Computed values

According to r2SCAN, CaRhBi₂ (101) (space group P4/nmm, #129) (8.2 Å thick film) has a mean distance to the nearest neighbour of 2.840 Å, a distance between the film's outermost nuclei of 7.531 Å and a shortest distance between two atoms of 2.602 Å.
According to PBEsol, Te on the Se site (TeSe) (next to 2 Ba, 1 Ca and 3 Sr) in BaSr₂CaSe₄ (space group P2/m, #10) (1 out of 16) has a substitution energy of 0.88 eV.
At the PBEsol level, AuCu (space group Pm3̄m, #221) shows a density of states within about 0.4 eV of the Fermi level of 0.279 states/eV per atom.
According to HSE06, HgZnO₂ (110) (space group I4̄2d, #122) (8.8 Å thick film) has an ionization energy of 7.00 eV.
According to SevenNet-l3i5 (machine-learned potential), Sr₂NF (space group Fd3̄m, #227) has a volume of 19.3 Å³/atom.
At the PBEsol level, Ca₂BiSb₂ (space group C2/m, #12) shows a lattice constant a of 9.856 Å, a lattice constant b of 7.674 Å, a lattice constant c of 4.348 Å, a density of 5.993 g/cm³, a mean distance to the nearest neighbour of 3.176 Å and a mean distance from Ca to its 8 nearest neighbours of 3.318 Å.
According to r²SCAN+SOC, neutral antisite Al on the Pt sublattice (AlPt) in YPtZnAl₂ (space group I4mm, #107) (25-atom simulation cell, with respect to the elemental phases) has a formation energy of 1.86 eV.
At the GFN1-xTB (tight binding) level, Ti₄C₃Sb (space group C2/m, #12) shows a volume of 11.1 Å³/atom.
At the PBEsol level, InGa₄P₄Sb (space group Imm2, #44) (remark: doubtful: the gap is so narrow that the bands may be crossed or inverted) shows a computed band gap of 0.07 eV.
At the HSE12s level, the (10-10) surface of Ti6ZnAs2 (space group P-62m) (5.9 Å film) shows a computed band gap of 0.00 eV.
According to optB88-vdW, a sheet of Pt2S3Se (space group P2/m) (2 layers) has a computed band gap of 0.84 eV.
According to HSE12s, MoPt₂Si₃ (space group Pmc2₁, #26) has a density of states within about 0.4 eV of the Fermi level of 0.157 states/eV per atom.
According to HSEsol, RbO₂F₂ (space group C2/m, #12) has a density of states within about 0.2 eV of the Fermi level of 0.590 states/eV per atom.
At the PBEsol level, CoRuNiGa₃ (space group I4/mmm, #139) shows a formation energy of -0.37 eV/atom.
At the r²SCAN+D3(BJ)-ATM+SOC level, Ru₃B (110) (space group Cmcm, #63) (13.3 Å thick film) (remark: doubtful: it includes the strain energy of another functional's geometry) shows a surface energy of 3.79 J/m2.
At the PBEsol level, a (010)-oriented film of Ce₂Ru₂Al (t ≈ 10 Å, outermost Ce atoms replaced with La) shows a mean distance to the nearest neighbour of 2.553 Å, a height between the outermost atoms of 8.737 Å and a distance from a replaced site to the nearest atom of the rest of the film of 2.604 Å.
According to HSE06, Ti₃VC₃ (space group Cmcm, #63) has a density of states within about 0.4 eV of the Fermi level of 0.308 states/eV per atom.
At the r2SCAN level, In₆CPN (space group P1̄, #2) shows a volume of 19.6 Å³/atom.
At the r²SCAN+SOC level, BaMgAu₂Ga (100) (space group I4̄m2, #119) (8.9 Å thick film) shows a work function of 3.18 eV.
At the r2SCAN level, a neutral vacancy on the Ti sublattice (VTi) in Zn₂TiO₄ (space group Fd3̄m, #227) (28 atoms per supercell) shows a net spin moment of the cell of 4 μB and a largest spin moment on one atom of 0.693 μB.
At the PBEsol level, Fe on the Zn site (FeZn) in wurtzite ZnTe (space group P6₃mc, #186) (1 out of 18) shows a net spin moment of the cell of 4 μB and a largest spin moment on one atom of 3.139 μB.
According to HSE06, Si substituting for C (site 2 of 6) in Ta3TiV2C6 (space group P3m1) (1 in 24) (remark: doubtful: the cells may differ in a second way, such as a distortion that only some of them made, so their differences needn't come from the stated change) has a density of states within about 0.4 eV of the Fermi level of 0.278 states/eV per atom.
According to PBEsol+SOC, Sb on the Te site (SbTe) in NpAsTe (space group P4/nmm, #129) (Sb doping level: 25%) has a density of states within about 0.4 eV of the Fermi level of 1.846 states/eV per atom, a net spin moment of the cell of 11.97 μB, a largest spin moment on one atom of 3.117 μB and a largest orbital moment on one atom, in size of 3.389 μB.
According to r²SCAN+D3(BJ), montroydite (HgO) (space group Pnma, #62) has a lattice constant b of 5.531 Å and a lattice constant c of 3.540 Å. When HgO (Pnma) is measured, a = 6.612, b = 5.52, c = 3.521 Å (on the paper's own axes).